Crystal	Symmetry	System	Method	Remark	Highest Γ-point phonon frequency [1/cm]	experimental value
ULi3O4	I4/mmm, no. 139	+3% [100] uniaxial strain	r2SCAN	doubtful; without LO-TO splitting	611	-
Cu2Ni3Co	P2/m, no. 10	-	r2SCAN	without LO-TO splitting	291	-
Mg3MoP4	Pmn21	-1% uniaxial strain along [100]	PBEsol	without LO-TO splitting	424	-
PbMn4Ca2Ge3	Amm2, no. 38	-	PET-OMat-S (machine-learned potential)	without LO-TO splitting	269	-
orthorhombic gallium sesquiselenide	-	-	PBEsol	without LO-TO splitting	274	-
ZnVNb2	P4/mmm, no. 123	-	PET-OMat-S (machine-learned potential)	without LO-TO splitting	269	-
Ba6SrCa2Zn3	Cmm2	+1.5% biaxial strain in the (001) plane	PBEsol	without LO-TO splitting	142	-
RbTaO3 (rubidium tantalate)	R-3, no. 148	-	r2SCAN	without LO-TO splitting	786	-
AlB3P3As	Pm, no. 6	-	PBEsol	without LO-TO splitting	761	-
La4Lu2O9	P-3m1	-	PBEsol	without LO-TO splitting	553	-
AuCs2Br	P4/mmm, no. 123	constrained to the Cs2AuCl lattice	PBEsol	without LO-TO splitting	90	-
Ca2MgAsClI2	Pm	-	HSE06	without LO-TO splitting	335	-
CrTa5	C2/m, no. 12	-	PBEsol	without LO-TO splitting	231	-
Pb2Mg2SSe3	P3m1, no. 156	-	PET-OMat-S+D3(BJ) (machine-learned potential)	without LO-TO splitting	320	-
L12 Co3Cr	-	-	PBEsol	without LO-TO splitting	263	-
WInO4	Cmmm, no. 65	-	MACE-MPA-0 (machine-learned potential)	doubtful: it relaxed to a cell whose proportions differ from the given one's by over 8%; without LO-TO splitting	753	-
TiHfSe4	C2/m, no. 12	constrained to the HfSnSe4 lattice	rVV10	without LO-TO splitting	219	-
BaTiN2	P4/nmm	-	WC	without LO-TO splitting	784	-
MoSe2	R-3m	-	rVV10	without LO-TO splitting	280	MoSe2 (2H, P63/mmc): highest zone-centre phonon = 353 cm⁻¹ (few layers, film, 2 layers, 300 K, confocal Raman)
Zn2PtBa	R-3m, no. 166	-	HSE06	without LO-TO splitting	181	-
CO2 (carbon dioxide)	P43212, no. 96	-	PET-OMAD-S (machine-learned potential)	without LO-TO splitting	1238	CO2 (alpha-CO2 (cubic), Pa-3): highest zone-centre phonon = 2344 cm⁻¹ (film, 65 K, infrared transmission spectroscopy)
HSbS2	C2/m, no. 12	(010) biaxial strain, ε = +0.8%	HSE06+D3(BJ)	without LO-TO splitting	2626	-
cubic antiperovskite SnBa3N	-	-	PET-OMAD-S (machine-learned potential)	without LO-TO splitting	104	-
Bi4CdZnSr4	Cm, no. 8	-	PBEsol	without LO-TO splitting	149	-